{"formula": "ordered Sn0.2Si0.8C", "sg": "R3m", "case": "+2.25% shear strain between [1-100] and [0001]", "xc": "LAK", "hole effective mass (harmonic mean over directions) [m0]": 0.627}
{"formula": "InAlO3", "sg": "R3c", "xc": "BLYP+D3", "electron effective mass m* [m0]": 0.30}
{"formula": "AuCrS2", "sg": "P-3m1", "xc": "MACE-MPA-0 (machine-learned potential)", "elastic stiffness constant C11 [GPa]": 104.7, "elastic stiffness constant C12 [GPa]": 68.77, "elastic stiffness constant C13 [GPa]": 77.98, "elastic stiffness constant C33 [GPa]": 114.7, "elastic stiffness constant C44 [GPa]": -77.69}
{"formula": "cubic gallium monoarsenide", "xc": "GGA-PBE", "calculated bandgap energy [eV]": 0.2, "observed": "band gap 1.43 eV (bulk)"}
{"formula": "CaMn2Sb2", "sg": "P-3m1", "case": "at 2 GPa", "xc": "SevenNet-l3i5 (machine-learned potential)", "volume [Å³/atom]": 22}
{"formula": "2H-zinc monosulfide", "case": "+2.25% uniaxial strain along [0001]", "xc": "GGA-PBEsol", "volume [Å³/atom]": 19, "observed": "unstrained ZnS (P63mc): volume 19.81 Å³/atom (diffraction)"}
{"formula": "Sc2InAl3N6", "sg": "Cm", "case": "-1.5% biaxial strain in the (001) plane", "xc": "GGA-PBEsol", "electron effective mass m* [m0]": 0.55}
{"formula": "ordered Sn0.375Ge0.625", "sg": "P-43m", "xc": "GGA-PBEsol", "empirical Vickers hardness estimate [GPa]": 5.087, "polycrystalline P-wave velocity [km/s]": 4.282, "aggregate shear-wave velocity V_S [km/s]": 2.473, "Debye temperature derived from elastic moduli [K]": 272.1}
{"formula": "LiCuF2", "sg": "P4/mmm", "xc": "GGA-PBE", "volume [Å³/atom]": 11}
{"formula": "ordered Mo0.5W0.5Te2", "sg": "P-6m2", "xc": "rVV10", "elastic stiffness constant C33 [GPa]": 50.43, "elastic stiffness constant C44 [GPa]": 16.86, "ν_H": 0.221}
{"formula": "NbSi4C3Ge2", "sg": "P3m1", "case": "at 6 GPa", "xc": "GGA-PBEsol", "a-axis lattice constant [angstrom]": 2.987, "cell length c [angstrom]": 16.97, "theoretical density [g/cm^3]": 4.895, "average distance from each atom to its closest neighbor [angstrom]": 2.048, "shortest center-to-vertex distance in the C coordination polyhedron [angstrom]": 1.824, "maximum distance from C to its first-shell neighbors [angstrom]": 1.905}
{"formula": "Ga3B2As5", "sg": "R3m", "xc": "GGA-PBEsol", "a-axis lattice constant [angstrom]": 3.752, "cell length c [angstrom]": 46.58, "theoretical density [g/cm^3]": 5.311, "average distance from each atom to its closest neighbor [angstrom]": 2.235}
{"formula": "Co9PtNi2", "sg": "P4/mmm", "xc": "PET-OMat-S (machine-learned potential)", "formation energy per atom [eV per atom]": 0.0}
{"formula": "Ga7Te10", "sg": "R32", "case": "+2.4% uniaxial strain along [1-100], other dimensions held", "xc": "HSE06@PBE", "calculated E_g (direct) [eV]": 1.584}
{"formula": "TiNbGe2Si2", "sg": "C2", "case": "+1.6% biaxial strain in the (100) plane", "xc": "GGA-PBEsol", "average DOS within approximately ±0.2 eV of the Fermi level [states/eV per atom]": 0.315}
{"formula": "plumbous fluoride", "sg": "P212121", "xc": "HSE06@PBE", "calculated bandgap energy [eV]": 5.5, "observed": "PbF2 (phase not stated): band gap 5.8 eV (300 K)"}